Calculated properties

## ScNb2Ni2O9 (Cmc2_1)
PBE+U results
net magnetic moment μ: 0.21 μ_B/atom

## cubic PbTiO3 (Pm-3m)
GGA-PBEsol results
remark: without LO-TO splitting
maximum zone-center phonon frequency (no LO-TO splitting): 487 cm-1
observed: PbTiO3 (tetragonal, P4mm): highest zone-centre phonon = 794 cm⁻¹ (single crystal, A1(LO3) mode, Raman)

## CaAl2HfO6 (P4/mmm)
RPBE results
theoretical bandgap: 2.26 eV

## Pb2ZrSnO6 (P4mm)
SevenNet-0 (machine-learned potential) results
mean atomic volume: 14.7 A^3/atom

## Hf4CdAlC2 (P-6m2)
MACE-MPA-0 (machine-learned potential) results
remark: without LO-TO splitting
maximum zone-center phonon frequency (no LO-TO splitting): 450 cm-1

## Fe2Ru2Ni (I4mm)
GGA-PBEsol results
density: 10.38 g/cm3
⟨dNN⟩: 2.521 Å
unit-cell parameter a: 2.589 Å
unit cell dimension c: 17.78 Å
average nearest-neighbor distance at the 14-coordinate Ru site: 2.738 Å

## CSi5 (P-6m2), (0001) in-plane biaxial strain of +1%
r²SCAN results
average DOS within approximately ±0.4 eV of the Fermi level: 0.096 states/eV per atom
elastic strain energy: 2.401 meV per atom
direction-averaged in-plane stress σip (positive for tension): 2.329 GPa

## SnZnTe2 (Pmmn), at 4 GPa
rev-vdW-DF2 results
density: 7.098 g/cm3
⟨dNN⟩: 2.895 Å
average nearest-neighbor distance at the 3-coordinate Zn site: 2.830 Å

## Pb2ZrNbO6 (Fm-3m)
GGA-PBEsol results
density: 8.423 g/cm3
⟨dNN⟩: 2.189 Å
unit-cell parameter a: 8.182 Å
average nearest-neighbor distance at the 6-coordinate Nb site: 2.001 Å

## Cs2RbI3 (I4/mmm), uniaxially strained by -1.5% along [001]
GGA-PBEsol results
mean transverse strain ε_trans: 0.144 %

## AgAlTe2 (P4/mmm), P = 1 GPa
GGA-PBE results
theoretical bandgap: 0.00 eV
observed: AgAlTe2 (chalcopyrite, I-42d) at ambient pressure: band gap = 2.27 eV (direct)

## CsO (Immm), (100) in-plane biaxial strain of +1%
GGA-PBEsol results
remark: without LO-TO splitting
maximum zone-center phonon frequency (no LO-TO splitting): 833 cm-1
observed: unstrained CsO (Immm): highest zone-centre phonon = 742.5 cm⁻¹ (powder, Raman)

## Ba2TiTaO6 (P4/mmm), -3% biaxial strain in the (001) plane
GGA-PBE results
mean atomic volume: 13.1 A^3/atom

## BaPI (Cc)
PW91 results
heat of formation: -0.94 eV/atom

## ordered GaP0.5As0.5 (P3m1), shear strain of +3% between the [11-20] and [1-100] directions
GGA-PBEsol results
directionally averaged hole effective mass (harmonic mean): 0.160 m_e
elastic strain energy: 2.905 meV per atom
tangential stress: 1.452 GPa

## ScIrSi3 (I4mm), uniaxially strained by +1.5% along [110]
r2SCAN+rVV10 results
average DOS within approximately ±0.2 eV of the Fermi level: 0.282 states/eV per atom